When Sc2InN3 [P-3m1, #164] ((0001)-plane biaxial strain: -2.4%) is calculated with LAK, the volume per atom is 11.7 Å^3/atom.
When Mg2Y3In [P-3m1] is calculated with WC, the volume per atom is 26.1 Å^3/atom.
When Cs3TeO4F [P-43m] is calculated with SevenNet-l3i5+D3(BJ) (machine-learned potential), the volume per atom is 26.5 Å^3/atom.
When TaW2Ti [Imm2, #44] is calculated with r2SCAN+SOC, the volume per atom is 16.5 Å^3/atom.
When ordered Sn0.6Ge0.2Si0.2 [R3m, #160] is calculated with LDA, the volume per atom is 28.7 Å^3/atom.
When BaMoN2 [P4/nmm, #129] is calculated with r2SCAN, the volume per atom is 16.4 Å^3/atom.
We ran HSE06 on TlCaRhI6 [P312, #149] and found that its volume per atom is 42.0 Å^3/atom.
We ran r2SCAN on ordered In0.6Ga0.2Al0.2N [R3m, #160] and found that its volume per atom is 13.7 Å^3/atom.
We ran PET-OMat-S (machine-learned potential) on HfV4W [F-43m] and found that its volume per atom is 15.2 Å^3/atom.
We ran PBEsol on BaHfN2 [P4/nmm, #129] and found that its volume per atom is 17.5 Å^3/atom.
When SrAsH [P2_1/m, #11] is calculated with r2SCAN, the volume per atom is 22.4 Å^3/atom.
As measured, SiO2 (P3221) has a volume of 12.54 Å³/atom (diffraction). We ran r2SCAN+rVV10 on SiO2 [P2_1/c, #14] and found that its volume per atom is 13.3 Å^3/atom.
When Bi3Sb2Te [P-3m1, #164] is calculated with TM, the volume per atom is 31.4 Å^3/atom.
When ordered Sn0.5Si0.5O2 [I-4, #82] is calculated with r2SCAN, the volume per atom is 17.9 Å^3/atom.
As measured, AgAlSe2 (I-42d) has a volume of 23.83 Å³/atom (diffraction). We ran PBEsol on AgAlSe2 [P42/m] and found that its volume per atom is 28.1 Å^3/atom.
We ran PBEsol on BeCdZn2S4 [Cm, #8] and found that its volume per atom is 19.1 Å^3/atom.